Calculated properties

formula & space group & case & theory & remark & result & measured \\
\hline
zinc aluminate spinel & #227 & point defect Fe$_{Al}$, 1-in-16 replacement & HSE & - & calculated largest eigenvalue gap in the neighborhood of the Fermi level 3.998 eV; calculated energy of the lowest unoccupied state relative to the highest occupied state 3.998 eV; cell spin magnetic moment 5 μB; largest on-site spin moment 4.170 μB & - \\
Ga1 In1 P2 & #160 & point defect S$_{P}$ (site 6 of 8), S doping level: 12.5% & r²SCAN & - & calculated largest eigenvalue gap in the neighborhood of the Fermi level 0.425 eV; calculated energy of the lowest unoccupied state relative to the highest occupied state 0.000 eV & undoped Ga1 In1 P2 (phase not stated): band gap = 1.86 eV (lattice-matched to GaAs; varies with ordering) \\
Hf1 K2 O6 Te1 & #225 & point defect Va$_{O}^{0}$, cell size N$_{atoms}$ = 40 & DD-r²SCANH & - & calculated largest eigenvalue gap in the neighborhood of the Fermi level 4.145 eV; calculated energy of the lowest unoccupied state relative to the highest occupied state 4.145 eV & - \\
S6 Se2 Sn3 Ti1 & #156 & - & HISS & - & calculated largest eigenvalue gap in the neighborhood of the Fermi level 1.329 eV; calculated energy of the lowest unoccupied state relative to the highest occupied state 1.329 eV & - \\
silver metaantimonate & #12 & - & MN12-SX & - & calculated largest eigenvalue gap in the neighborhood of the Fermi level 1.670 eV; calculated energy of the lowest unoccupied state relative to the highest occupied state 1.670 eV & AgSbO3 (ilmenite, R-3): band gap = 2.5 eV (ceramic, 300 K, spectroscopic ellipsometry) \\
As3 Ga7 N1 P3 & #8 & point defect Si$_{P}$ (site 2 of 3), 1-in-9 replacement & HSE & doubtful: the cells may differ in a second way, such as a distortion that only some of them made, so their differences needn't come from the stated change & calculated largest eigenvalue gap in the neighborhood of the Fermi level 0.609 eV; calculated energy of the lowest unoccupied state relative to the highest occupied state 0.000 eV & - \\
F5 Mn1 Sc1 & #15 & point defect Cu$_{i}^{0}$, cell size N$_{atoms}$ = 28 & HSE & - & calculated largest eigenvalue gap in the neighborhood of the Fermi level 1.978 eV; calculated energy of the lowest unoccupied state relative to the highest occupied state 1.978 eV; cell spin magnetic moment 19 μB; largest on-site spin moment 4.421 μB & - \\
dicalcium stannate & #55 & - & HSE & - & calculated largest eigenvalue gap in the neighborhood of the Fermi level 4.498 eV; calculated energy of the lowest unoccupied state relative to the highest occupied state 4.498 eV & band gap = 5.05 eV \\
Br6 Cd1 V2 & - & neutral antisite vanadium on the Br sublattice (next to 3 V) in a sheet, cell size N$_{atoms}$ = 27 & HSE & not the ground state; doubtful & calculated largest eigenvalue gap in the neighborhood of the Fermi level 1.834 eV; calculated energy of the lowest unoccupied state relative to the highest occupied state 1.834 eV; cell spin magnetic moment 10 μB; largest on-site spin moment 2.596 μB & - \\
Hg3Zn3S2Se4 & P3m1 & Sb substituting for Zn (site 2 of 3), 1 in 12 & HSE & - & calculated largest eigenvalue gap in the neighborhood of the Fermi level 0.292 eV; calculated energy of the lowest unoccupied state relative to the highest occupied state 0.000 eV & - \\
Al7 As2 P5 & #160 & - & DD-r²SCANH & - & calculated largest eigenvalue gap in the neighborhood of the Fermi level 2.197 eV; calculated energy of the lowest unoccupied state relative to the highest occupied state 2.197 eV & - \\
Cs2 Cu3 F12 Hf1 & #166 & point defect Cs$_{i}^{0}$, cell size N$_{atoms}$ = 36 & r²SCAN0 & not the ground state; doubtful & calculated largest eigenvalue gap in the neighborhood of the Fermi level 3.760 eV & - \\
Si6Ge5Sn & Pm & neutral Li interstitial, 24-atom cell & HSE & - & calculated largest eigenvalue gap in the neighborhood of the Fermi level 0.892 eV; calculated energy of the lowest unoccupied state relative to the highest occupied state 0.000 eV & - \\
Ag1 Hg1 I1 S1 & #19 & - & HSE & - & calculated largest eigenvalue gap in the neighborhood of the Fermi level 2.552 eV; calculated energy of the lowest unoccupied state relative to the highest occupied state 2.552 eV & - \\
RaFAt & P4/nmm & O substituting for F, 1 in 8 & GGA-PBEsol & doubtful: the moment doesn't fit the electron count, so bands are partly filled on this k-mesh & calculated largest eigenvalue gap in the neighborhood of the Fermi level 3.023 eV; calculated energy of the lowest unoccupied state relative to the highest occupied state 0.000 eV & - \\
O4 Se1 Te1 & #9 & point defect Ti$_{Se}$, 1-in-4 replacement & DD-RSH-CAM & - & calculated largest eigenvalue gap in the neighborhood of the Fermi level 5.140 eV; calculated energy of the lowest unoccupied state relative to the highest occupied state 5.140 eV & - \\
Fe4 P12 Th1 & #204 & point defect Va$_{Fe}^{0}$, cell size N$_{atoms}$ = 34 & HSE & - & calculated largest eigenvalue gap in the neighborhood of the Fermi level 0.568 eV; calculated energy of the lowest unoccupied state relative to the highest occupied state 0.000 eV & - \\
zinc(II) oxalate & #14 & point defect Ag$_{Zn}$, 1-in-4 replacement & rVV10 & - & calculated largest eigenvalue gap in the neighborhood of the Fermi level 2.050 eV; calculated energy of the lowest unoccupied state relative to the highest occupied state 0.219 eV & - \\
Na1 P2 S6 Sc1 & #43 & point defect Hf$_{Sc}$, 1-in-4 replacement & r²SCAN & - & calculated largest eigenvalue gap in the neighborhood of the Fermi level 2.513 eV; calculated energy of the lowest unoccupied state relative to the highest occupied state 0.389 eV & - \\
Cu2CdSiS4 & Pmn21 & V substituting for Si, 1 in 4 & r²SCAN & - & calculated largest eigenvalue gap in the neighborhood of the Fermi level 0.712 eV; calculated energy of the lowest unoccupied state relative to the highest occupied state 0.265 eV & undoped Cu2CdSiS4 (Pmn21): optical gap = 2.52 eV (at an unstated temperature, by diffuse reflectance spectroscopy) \\
Cu1 F6 Li1 Sr1 & #149 & point defect He$_{i}^{0}$, cell size N$_{atoms}$ = 27 & TM & - & calculated largest eigenvalue gap in the neighborhood of the Fermi level 4.645 eV; calculated energy of the lowest unoccupied state relative to the highest occupied state 1.591 eV & - \\
HgZn2S3 & Pmm2 & Cd substituting for Hg, 25% Cd & HSE12 & - & calculated largest eigenvalue gap in the neighborhood of the Fermi level 2.435 eV; calculated energy of the lowest unoccupied state relative to the highest occupied state 2.435 eV & - \\
Cr1 O12 Te1 W2 & #1 & point defect Va$_{W}^{0}$ (5-fold site), cell size N$_{atoms}$ = 32 & HSE & - & calculated largest eigenvalue gap in the neighborhood of the Fermi level 2.446 eV; calculated energy of the lowest unoccupied state relative to the highest occupied state 2.446 eV; cell spin magnetic moment 6 μB; largest on-site spin moment 1.745 μB & - \\
ilmenite magnesium titanium trioxide & - & point defect Sr$_{Mg}$, 1-in-14 replacement & HSE & - & calculated largest eigenvalue gap in the neighborhood of the Fermi level 5.258 eV; calculated energy of the lowest unoccupied state relative to the highest occupied state 5.258 eV & undoped MgTiO3 (R-3): band gap = 3.7 eV (298 K) \\